DFT results

SevenNet-0 (machine-learned potential) run on tetragonal GeO8SiZr2 (I-4) finished: E_f = -2.79 eV atom⁻¹
DFT-LDA run on rhombohedral Pb7S4Se3 (R3m) (remark: doubtful: the gap is so narrow that the bands may be inverted) finished: harmonic average of the effective mass of holes over crystal directions = 0.089 m0
SevenNet-0 (machine-learned potential) run on Hg2SSe (P3m1) (remark: without LO-TO splitting) finished: maximum zone-center phonon frequency (no LO-TO splitting) = 250 cm⁻¹
PET-OMat-S (machine-learned potential) run on trigonal N2NbV (P3m1), under 10 GPa finished: average volume per atom = 11.2 A^3/atom
DFT (PBEsol) run on GeSb4SnTe8, two-dimensional (2D) nanosheet, in-plane ε_xx = ε_yy = +2% (remark: doubtful: the gap is so narrow that the bands may be inverted) finished: electron band mass = 0.10 m0
DFT (PBE) run on LuSi2 (P6/mmm) finished: lowest q = 0 optical phonon frequency ν_opt (minus sign if imaginary) = 137.9 cm⁻¹
MACE-MPA-0 (machine-learned potential) run on Ta2AuPd (Pmmm) finished: VRH shear modulus G = 68.36 GPa, VRH Young's modulus = 185.4 GPa, ν_VRH = 0.356, longitudinal sound velocity v_l (polycrystalline) = 4.329 km/s, transverse sound velocity v_t of the polycrystalline aggregate = 2.044 km/s, Debye temperature from elastic wave velocities = 267.0 K
PET-OMat-S (machine-learned potential) run on rhombohedral AuCuO2 (R-3m) finished: average volume per atom = 12.2 A^3/atom
DFT (PBEsol) run on rhombohedral AgCl2Li (R-3m) finished: theoretical smallest direct gap = 2.890 eV
GW (G0W0 from PBE) run on rhombohedral perovskite Cl3CsGe, at the lattice parameters of CsGeBr3 finished: theoretical smallest direct gap = 3.476 eV
DFT (PBEsol) run on monoclinic Al6TaTi (C2/m), +2% biaxial strain parallel to (001) finished: first-shell Ti bond distance (max.) = 2.919 angstrom, strain along the (001) plane normal = -1.158 %
DFT-LDA run on Ba2PbTi3O9 (P4/mmm) (remark: doubtful) finished: electron band mass = 0.62 m0
revTPSS run on orthorhombic IrRu4W (Amm2), uniaxial strain ε = -3.6% along [100] finished: average volume per atom = 13.6 A^3/atom
r2SCAN meta-GGA run on ordered In0.5Ga0.5S, two-dimensional (2D) nanosheet (remark: doubtful) finished: E_vac − E_VBM = 6.43 eV
DFT (PBEsol) run on RhCu (Pm-3m) (remark: without LO-TO splitting) finished: maximum zone-center phonon frequency (no LO-TO splitting) = 247 cm⁻¹
LDA+SOC run on body-centered cubic Rb finished: density of states within about 0.2 eV of the Fermi energy = 0.909 states/eV per atom, Fermi-surface average of v_F = 7.174 10⁵ m/s
DFT (PBE) run on rhombohedral GaP (R-3m) finished: harmonic average of the effective mass of holes over crystal directions = 0.205 m0 [experimental value: GaP (F-43m): hole mass 0.6 m_e (weighted average)]
LAK run on tetragonal CGe2SnTa2 (I-4m2) finished: average volume per atom = 22.4 A^3/atom
DFT (PBE) run on C15b Laves phase Cu4MgSn, uniaxial strain ε = +0.75% along [110] finished: D_calc = 7.385 g/cm3, average nearest-neighbor distance ⟨d_NN⟩ = 2.638 angstrom, distance from copper to the closest atom in its first coordination shell = 2.490 angstrom, first-shell Cu bond distance (max.) = 2.537 angstrom, mean lateral strain ε_lat = -0.201 %
rev-vdW-DF2 run on orthorhombic B2N3Sc (Amm2), at the lattice parameters of AlB2N3 (remark: doubtful) finished: harmonic average of the effective mass of holes over crystal directions = 1.393 m0
SevenNet-l3i5 (machine-learned potential) run on rock-salt NY finished: bulk modulus B_0 = 155 GPa
r2SCAN meta-GGA run on rhombohedral N5Nb3Ti2 (R-3m) (remark: doubtful: it includes the strain energy of another functional's geometry) finished: E_f = -1.46 eV atom⁻¹
DFT-LDA run on wurtzite BN, under 8 GPa finished: lowest q = 0 optical phonon frequency ν_opt (minus sign if imaginary) = 476.3 cm⁻¹, direction-averaged optical dielectric constant = 4.557, long-wavelength refractive index n_∞ averaged over polarisation directions = 2.135, optical birefringence (extraordinary minus ordinary) = 0.035 [experimental value: BN (hexagonal layered (hBN), P63/mmc) at ambient pressure: size of the birefringence 0.9 (single crystal, at 250 nm, optically negative, imaging spectroscopic ellipsometry); BN (phase not stated) at ambient pressure: refractive index 2.117 (at 589 nm, 4-coordinate polymorph); BN (zincblende, F-43m) at ambient pressure: electronic permittivity 4.46 (300 K)]
DFT (PBEsol) run on orthorhombic CrCuSe4Ti (Ima2) finished: E_f = -0.70 eV atom⁻¹
DFT (PBEsol) run on monoclinic Pb6S3Se2Te (P2/m), uniaxial strain ε = -3% along [100] finished: theoretical bandgap energy = 0.00 eV
DFT (PBEsol) run on orthorhombic O6PbSrZr2 (Pmm2) finished: D_calc = 6.646 g/cm3, average nearest-neighbor distance ⟨d_NN⟩ = 2.126 angstrom, lattice parameter along the a axis = 4.124 angstrom, unit-cell edge length b = 5.845 angstrom, c = 5.942 angstrom, mean distance between the strontium site and the 5 closest atoms = 2.677 angstrom
r²SCAN+SOC run on orthorhombic BC3Mo6 (Amm2) (remark: doubtful: it includes the strain energy of another functional's geometry) finished: E_f = 0.11 eV atom⁻¹
PET-OMat-S (machine-learned potential) run on HfNbC2 (P4/mmm), +4.5% biaxial strain in the (001) plane finished: E_strained − E_unstrained = 79.14 meV atom⁻¹, average of the two in-plane principal stresses (tension taken as positive) = 21.43 GPa
PET-OMAD-S (machine-learned potential) run on tetragonal AuCs2I6Tl (P4/mmm) finished: average volume per atom = 41.6 A^3/atom
PET-OMat-S (machine-learned potential) run on Fe2ZrWO8 (Amm2) (remark: not the ground state; without LO-TO splitting) finished: maximum zone-center phonon frequency (no LO-TO splitting) = 899 cm⁻¹
PET-OMat-S (machine-learned potential) run on monoclinic GeNiPt3Si3 (Pm), -1.2% biaxial strain parallel to (010) finished: E_strained − E_unstrained = 2.411 meV atom⁻¹, average of the two in-plane principal stresses (tension taken as positive) = -2.188 GPa
SevenNet-0 (machine-learned potential) run on orthorhombic ordered W0.5Mo0.5N (Pmm2), uniaxial strain ε = -1.5% along [100] finished: E_strained − E_unstrained = 2.325 meV atom⁻¹, stress along the uniaxial loading direction (positive for tension) = -4.846 GPa